Calculated properties

Within GGA-PBEsol, B20 RuSi is found to have a Poisson's ratio (Hill average) of 0.294, a longitudinal speed of sound in a polycrystal of 6.749 km/s, a transverse speed of sound in a polycrystal of 3.646 km/s and an elastic Debye temperature of 516.7 K.

TiSiO4 (F-43m) was studied in GGA-PBEsol, where its Poisson's ratio (Hill average) equals 0.397, its longitudinal speed of sound in a polycrystal equals 8.939 km/s, its transverse speed of sound in a polycrystal equals 3.697 km/s and its elastic Debye temperature equals 454.2 K.

NaCl-type PaN was studied in GGA-PBEsol, where its Poisson's ratio (Hill average) equals 0.325, its longitudinal speed of sound in a polycrystal equals 5.168 km/s, its transverse speed of sound in a polycrystal equals 2.631 km/s and its elastic Debye temperature equals 357.9 K.

cubic TiO2 (Fm-3m) was studied in GGA-PBE, where its Poisson's ratio (Hill average) equals 0.385. In experiments on TiO2 (P42/mnm), the Poisson's ratio is 0.28 (296 K, purity 99.6%, sample density 4.01 g/cm3).

B1 AlN was studied in PBE+rVV10L, where its Poisson's ratio (Hill average) equals 0.166, its longitudinal speed of sound in a polycrystal equals 11.61 km/s, its transverse speed of sound in a polycrystal equals 7.351 km/s and its elastic Debye temperature equals 1185 K. In the lab, AlN (P63mc) shows a Poisson's ratio of 0.25 (ceramic, 298 K), a longitudinal speed of sound of 10400 m/s (single crystal, thickness extensional mode) and a transverse speed of sound of 6.27 km/s (ceramic, density 3.23 g/cm3). In the lab, AlN (wurtzite, P63mc) shows a Debye temperature of 950 K (0 K, calorimetric).

cubic GeTe (Fm-3m) was studied in r²SCAN, where its Poisson's ratio (Hill average) equals 0.165, its longitudinal speed of sound in a polycrystal equals 4.275 km/s, its transverse speed of sound in a polycrystal equals 2.709 km/s and its elastic Debye temperature equals 297.2 K. When GeTe (R3m) is measured, the Poisson's ratio is 0.27 (resonant ultrasound spectroscopy at room temperature) and the transverse speed of sound is 1.8 km/s (polycrystal, resonant ultrasound spectroscopy). When GeTe (rhombohedral, R3m) is measured, the longitudinal speed of sound is 3.384 km/s (ceramic, 300 K, ultrasonic flaw detector). When GeTe (trigonal, distorted NaCl, R3m) is measured, the Debye temperature is 205 K (calorimetric, 3-D Debye fit to heat capacity, 50 K to room temperature).

3C-SiC was studied in GGA-PBE, where its Poisson's ratio (Hill average) equals 0.160, its Vickers hardness (empirical estimate) equals 28.23 GPa, its longitudinal speed of sound in a polycrystal equals 12.07 km/s, its transverse speed of sound in a polycrystal equals 7.678 km/s and its elastic Debye temperature equals 1148 K. Measurements on SiC (F-43m) find a Poisson's ratio of 0.17 (β), a Vickers hardness of 26 GPa (β), a longitudinal speed of sound of 11.2 km/s (cubic) and a Debye temperature of 1200 K (3C). Measurements on SiC (phase not stated) find a transverse speed of sound of 7600 m/s (ceramic, 1.8% porosity).

c-Si was studied in optB86b-vdW, where its Poisson's ratio (Hill average) equals 0.223, its Vickers hardness (empirical estimate) equals 9.361 GPa, its longitudinal speed of sound in a polycrystal equals 8.695 km/s, its transverse speed of sound in a polycrystal equals 5.194 km/s and its elastic Debye temperature equals 627.4 K. When it is measured, the Poisson's ratio is 0.28 (298 K), the microindentation hardness is 1150 kgf/mm², the longitudinal speed of sound is 8429 m/s, the transverse speed of sound is 5.84 km/s and the Debye temperature is 636 K (diamond-type, calorimetric).

Within PW91, Li3As (Fm-3m) is found to have a Poisson's ratio (Hill average) of 0.173, a longitudinal speed of sound in a polycrystal of 5.360 km/s, a transverse speed of sound in a polycrystal of 3.370 km/s and an elastic Debye temperature of 451.6 K.

Within rSCAN, HfNF (F-43m) is found to have a Poisson's ratio (Hill average) of 0.321, a longitudinal speed of sound in a polycrystal of 5.905 km/s, a transverse speed of sound in a polycrystal of 3.032 km/s and an elastic Debye temperature of 452.8 K.

ordered InSb0.25P0.75 (P-43m) was studied in r²SCAN, where its Poisson's ratio (Hill average) equals 0.286, its Vickers hardness (empirical estimate) equals 4.612 GPa, its longitudinal speed of sound in a polycrystal equals 4.502 km/s, its transverse speed of sound in a polycrystal equals 2.464 km/s and its elastic Debye temperature equals 270.0 K.

Within GGA-PBE, ZrOS (P213) is found to have a Poisson's ratio (Hill average) of 0.324, a longitudinal speed of sound in a polycrystal of 6.417 km/s, a transverse speed of sound in a polycrystal of 3.276 km/s and an elastic Debye temperature of 435.6 K.

Within GGA-PBEsol, AlCsO2 (Fd-3m) is found to have a Poisson's ratio (Hill average) of 0.293, a longitudinal speed of sound in a polycrystal of 5.821 km/s, a transverse speed of sound in a polycrystal of 3.148 km/s and an elastic Debye temperature of 408.9 K.

Within r²SCAN, PtZrSi (F-43m) (at the lattice parameters of TiPtSi) is found to have a Poisson's ratio (Hill average) of 0.358, a longitudinal speed of sound in a polycrystal of 6.104 km/s, a transverse speed of sound in a polycrystal of 2.873 km/s and an elastic Debye temperature of 375.6 K.

Cs4SeS4 (P-43m) was studied in PBEsol+D3(BJ), where its Poisson's ratio (Hill average) equals 0.318, its longitudinal speed of sound in a polycrystal equals 2.838 km/s, its transverse speed of sound in a polycrystal equals 1.467 km/s and its elastic Debye temperature equals 149.7 K.

Cs2SiF6 (Fm-3m) was studied in PBE+D3, where its Poisson's ratio (Hill average) equals 0.359, its longitudinal speed of sound in a polycrystal equals 2.787 km/s, its transverse speed of sound in a polycrystal equals 1.307 km/s and its elastic Debye temperature equals 162.8 K.

Within SCAN, PbCsCl3 (Pm-3m) (at the lattice parameters of CsHgCl3) is found to have a Poisson's ratio (Hill average) of 0.375. Measurements on unstrained PbCsCl3 (cubic perovskite, Pm-3m) find a Poisson's ratio of 0.373 (single crystal, 323 K, isotropic Hill average from single-crystal elastic constants, ultrasonic pulse).

AlAgK2Cl6 (Fm-3m) was studied in GGA-PBE, where its Poisson's ratio (Hill average) equals 0.355, its longitudinal speed of sound in a polycrystal equals 3.878 km/s, its transverse speed of sound in a polycrystal equals 1.841 km/s and its elastic Debye temperature equals 207.9 K.

cubic SnCsBr3 (Pm-3m) was studied in PBEsol+D3(BJ), where its Poisson's ratio (Hill average) equals 0.318, its longitudinal speed of sound in a polycrystal equals 2.859 km/s, its transverse speed of sound in a polycrystal equals 1.478 km/s and its elastic Debye temperature equals 147.7 K.

Within r²SCAN+D4, zinc-blende GaSb (F-43m) is found to have a Poisson's ratio (Hill average) of 0.254, a Vickers hardness (empirical estimate) of 4.808 GPa, a longitudinal speed of sound in a polycrystal of 4.160 km/s, a transverse speed of sound in a polycrystal of 2.389 km/s and an elastic Debye temperature of 258.6 K. In the lab, it shows a Poisson's ratio of 0.248 (isotropic average of measured elastic constants), a Knoop hardness of 4.4 GPa, a longitudinal speed of sound of 4.3 km/s, a transverse speed of sound of 2.52 km/s and a Debye temperature of 265 K.

Within GGA-PBEsol, TiAlSrLaO6 (F-43m) is found to have a Poisson's ratio (Hill average) of 0.242, a longitudinal speed of sound in a polycrystal of 7.785 km/s, a transverse speed of sound in a polycrystal of 4.539 km/s and an elastic Debye temperature of 669.4 K.

Within GGA-PBE, pyrite-type CdS2 (Pa-3) is found to have a Poisson's ratio (Hill average) of 0.332, a longitudinal speed of sound in a polycrystal of 4.398 km/s, a transverse speed of sound in a polycrystal of 2.205 km/s and an elastic Debye temperature of 263.2 K.

Within GGA-PBE, cubic perovskite SnCaO3 is found to have a Poisson's ratio (Hill average) of 0.264, a longitudinal speed of sound in a polycrystal of 7.114 km/s, a transverse speed of sound in a polycrystal of 4.028 km/s and an elastic Debye temperature of 560.8 K. Experimentally, SnCaO3 (orthorhombic, Pnma) has a longitudinal speed of sound of 6.97 km/s (polycrystal). Experimentally, SnCaO3 (perovskite structure, Pnma) has a transverse speed of sound of 3.87 km/s (polycrystal).

Within GGA-PBE, α-CsCl is found to have a Poisson's ratio (Hill average) of 0.303, a longitudinal speed of sound in a polycrystal of 2.895 km/s, a transverse speed of sound in a polycrystal of 1.538 km/s and an elastic Debye temperature of 156.5 K. When CsCl (Pm-3m) is measured, the Poisson's ratio is 0.27 (cubic, 293 K, polycrystal average from single-crystal data), the longitudinal speed of sound is 2.82 km/s (CsCl type, 286 K, Hill average from single-crystal constants, ultrasonic pulse), the transverse speed of sound is 1.586 km/s (CsCl type, 298 K, Hill average from single-crystal constants, ultrasonic pulse) and the Debye temperature is 168 K (CsCl structure, 0 K, from elastic constants, low-temperature limit).

Within r²SCAN, galena (PbS) (Fm-3m) is found to have a Poisson's ratio (Hill average) of 0.267, a longitudinal speed of sound in a polycrystal of 3.744 km/s, a transverse speed of sound in a polycrystal of 2.111 km/s and an elastic Debye temperature of 234.8 K. In experiments on PbS (Fm-3m), the Poisson's ratio is 0.27 (polycrystal), the longitudinal speed of sound is 3.75 km/s (298 K), the transverse speed of sound is 1910 m/s, or 1.91 km/s (NaCl type) and the Debye temperature is 227 K (200 K, calorimetric).

cubic perovskite TiPbO3 was studied in r²SCAN, where its Poisson's ratio (Hill average) equals 0.271, its longitudinal speed of sound in a polycrystal equals 6.398 km/s, its transverse speed of sound in a polycrystal equals 3.587 km/s and its elastic Debye temperature equals 517.4 K. As measured, TiPbO3 (tetragonal perovskite, P4mm) has a Poisson's ratio of 0.2. As measured, TiPbO3 (P4mm) has a Debye temperature of 337 K (polycrystal, calorimetric, specific heat).

Within r²SCAN, α-Sr is found to have a Poisson's ratio (Hill average) of 0.299. In the lab, it shows a Poisson's ratio of 0.28 (fcc, polycrystal, derived from measured elastic moduli).

Within r²SCAN, B1 CdS is found to have a Poisson's ratio (Hill average) of 0.299, a longitudinal speed of sound in a polycrystal of 4.779 km/s, a transverse speed of sound in a polycrystal of 2.560 km/s and an elastic Debye temperature of 311.5 K. Experiment gives CdS (P63mc) a Poisson's ratio of 0.364 (isotropic average of measured elastic constants) and a longitudinal speed of sound of 4.5 km/s (300 K). Experiment gives CdS (hexagonal, P63mc) a Debye temperature of 215 K. Experiment gives CdS (wurtzite, P63mc) a transverse speed of sound of 1.84 km/s.

HfO2 (Pa-3) was studied in r²SCAN, where its Poisson's ratio (Hill average) equals 0.308, its longitudinal speed of sound in a polycrystal equals 6.317 km/s, its transverse speed of sound in a polycrystal equals 3.326 km/s and its elastic Debye temperature equals 491.3 K. Experiment gives HfO2 (P21/c) a Debye temperature of 484 K (polycrystal, from elastic constants, from sonic-resonance elastic moduli). Experiment gives HfO2 (phase not stated) a Poisson's ratio of 0.25 (bulk value).

cubic perovskite TiMgO3 was studied in GGA-PBEsol, where its Poisson's ratio (Hill average) equals 0.296, its longitudinal speed of sound in a polycrystal equals 9.322 km/s, its transverse speed of sound in a polycrystal equals 5.022 km/s and its elastic Debye temperature equals 750.7 K. When TiMgO3 (R-3) is measured, the Debye temperature is 687 K (from elastic constants, from the density and sound velocities measured by Liebermann). When TiMgO3 (ilmenite structure, R-3) is measured, the longitudinal speed of sound is 8.38 km/s (polycrystal) and the transverse speed of sound is 4.49 km/s (polycrystal).

Within GGA-PBE, rock-salt HfC (Fm-3m) is found to have a Poisson's ratio (Hill average) of 0.192, a longitudinal speed of sound in a polycrystal of 6.201 km/s, a transverse speed of sound in a polycrystal of 3.828 km/s and an elastic Debye temperature of 540.4 K. As measured, HfC (Fm-3m) has a Poisson's ratio of 0.18 (298 K) and a Debye temperature of 549 K (calorimetric, per gram-atom of alloy, low-temperature heat capacity).

Within DFT-LDA, cubic TiSrO3 (Pm-3m) is found to have a Poisson's ratio (Hill average) of 0.242, a longitudinal speed of sound in a polycrystal of 8.334 km/s, a transverse speed of sound in a polycrystal of 4.864 km/s and an elastic Debye temperature of 711.1 K. When TiSrO3 (Pm-3m) is measured, the Poisson's ratio is 0.23, the longitudinal speed of sound is 8.029 km/s (perovskite, 298 K, Hill average of single-crystal elastic constants, ultrasonic pulse), the transverse speed of sound is 4.78 km/s (perovskite structure, polycrystal) and the Debye temperature is 689.6 K (perovskite, 298 K, from elastic constants, from room-temperature elastic constants).